Simulation summary

Crystal  Space group  experiment  Theory  Average volume per atom [A^3/atom]
monoclinic Ge$_{5}$As  C2/m, No. 12  -  r2SCAN  19.4
orthorhombic Cs$_{2}$YbBr$_{3}$Cl  Immm, No. 71  -  r2SCAN  38.8
monoclinic As$_{2}$S$_{3}$  C2/m, No. 12  As2S3 (P21/c): volume 23.38 Å³/atom (diffraction)  rev-vdW-DF2  21.2
cubic MgPtZn  F$\bar{4}$3m, No. 216  -  r2SCAN  18.4